{"compound": "CdAg6Al", "space_group": "P4/mmm, #123", "method": "DFT-HSE06", "remark": "doubtful: it includes the strain energy of another functional's geometry", "ΔEf [eV/atom]": 0.0}
{"compound": "Mg2Ge2PBiAs2", "space_group": "C2", "method": "vdW-DF-cx", "ΔEf [eV/atom]": -0.1}
{"compound": "GaAlPSb", "space_group": "P-4m2", "method": "PET-OMAD-S (machine-learned potential)", "ΔEf [eV/atom]": -0.2}
{"compound": "HfTiCu", "space_group": "I4mm", "method": "AM05+SOC", "remark": "doubtful: it includes the strain energy of another functional's geometry", "ΔEf [eV/atom]": -0.1}
{"compound": "YLiAu4", "space_group": "R3m, #160", "method": "DFT-PBEsol", "ΔEf [eV/atom]": -0.6}
{"compound": "ScAgPdIn", "space_group": "F-43m", "method": "DFT-HSE06", "ΔEf [eV/atom]": -0.7}
{"compound": "Al5P3AsSb", "space_group": "R3m, #160", "method": "DFT-HSE06", "remark": "doubtful: it includes the strain energy of another functional's geometry", "ΔEf [eV/atom]": -0.6}
{"compound": "Nb3CuN", "space_group": "Pm-3m, #221", "method": "rMS-RPBEl", "ΔEf [eV/atom]": -0.3}
{"compound": "Na2AcYTe4", "space_group": "P2/m, #10", "method": "DFT-r2SCAN", "ΔEf [eV/atom]": -1.6}
{"compound": "MnNi2Ga", "space_group": "P4/mmm, #123", "method": "r2SCAN-L", "remark": "doubtful: it includes the strain energy of another functional's geometry", "ΔEf [eV/atom]": -0.3, "measured": "MnNi2Ga (Fm-3m): formation enthalpy -119 kJ/mol (give or take 0.04, by high-temperature direct reaction calorimetry)"}
{"compound": "NiSi2P3", "space_group": "Imm2", "method": "DFT-HSE06", "remark": "doubtful: it includes the strain energy of another functional's geometry", "ΔEf [eV/atom]": -0.3}
{"compound": "BePbSn2Te4", "space_group": "P2/m, #10", "method": "r2SCAN-L", "remark": "doubtful: it includes the strain energy of another functional's geometry", "ΔEf [eV/atom]": -0.1}
{"compound": "SrAu2CuSn", "space_group": "I-4m2, #119", "method": "DFT-r2SCAN", "ΔEf [eV/atom]": -0.5}
{"compound": "B27 titanium monosilicide", "method": "r2SCAN-L", "ΔEf [eV/atom]": -0.7, "measured": "formation enthalpy -164.6 kJ/mol (298 K)"}
{"compound": "TaPt2Ag", "space_group": "P4/mmm", "method": "DFT-PBEsol", "ΔEf [eV/atom]": -0.4}
{"compound": "Sr2Pd3", "space_group": "Immm, #71", "method": "DFT-r2SCAN", "ΔEf [eV/atom]": -0.6}
{"compound": "Cs2AgCl7", "space_group": "I4/mmm, #139", "method": "SCAN", "remark": "doubtful: it includes the strain energy of another functional's geometry", "ΔEf [eV/atom]": -1.2}
{"compound": "CaPdAuZn", "space_group": "R3m, #160", "method": "r2SCAN+SOC", "ΔEf [eV/atom]": -0.6}
{"compound": "RbCl2F", "space_group": "P4/mmm, #123", "method": "vdW-DF-C09", "ΔEf [eV/atom]": -1.7}
{"compound": "Cs3AgTe", "space_group": "P6_3/m, #176", "method": "WC", "ΔEf [eV/atom]": -0.7}
{"compound": "HfMoGe2", "space_group": "Imm2, #44", "method": "PET-OMat-S (machine-learned potential)", "ΔEf [eV/atom]": -0.1}
{"compound": "BaZnOS (barium zinc oxysulfide)", "space_group": "P3m1, #156", "method": "DFT-r2SCAN", "ΔEf [eV/atom]": -2.0}
{"compound": "CsRb3Te2", "space_group": "P-4m2", "method": "SevenNet-l3i5 (machine-learned potential)", "ΔEf [eV/atom]": -1.0}
{"compound": "Nb3Ge2Sn", "space_group": "P3m1, #156", "method": "DFT (LDA)", "ΔEf [eV/atom]": 0.4}
{"compound": "Hg4SeTe3", "space_group": "I-42m", "method": "DFT-PBEsol", "ΔEf [eV/atom]": -0.2}
{"compound": "V2TiReS8", "space_group": "Pmm2, #25", "method": "r2SCAN+D3(BJ)", "ΔEf [eV/atom]": -1.1}
{"compound": "Nb3Mo2WB6", "space_group": "C2", "method": "LAK", "remark": "doubtful: it includes the strain energy of another functional's geometry", "ΔEf [eV/atom]": -0.6}
{"compound": "In3GaAsSb3", "space_group": "R3m, #160", "method": "DFT (LDA)", "ΔEf [eV/atom]": -0.1}
{"compound": "AgCuSb", "space_group": "F-43m, #216", "method": "DFT-HSE06", "ΔEf [eV/atom]": 0.0}
{"compound": "SrCu3S2O2", "space_group": "Amm2", "method": "MACE-MPA-0 (machine-learned potential)", "ΔEf [eV/atom]": -0.8}
{"compound": "KHf2N3", "space_group": "P-3m1, #164", "method": "mBEEF", "ΔEf [eV/atom]": -1.6}
{"compound": "Mg2CdZnS4", "space_group": "I-42m, #121", "method": "r2SCAN+rVV10", "remark": "doubtful: it includes the strain energy of another functional's geometry", "ΔEf [eV/atom]": -1.3}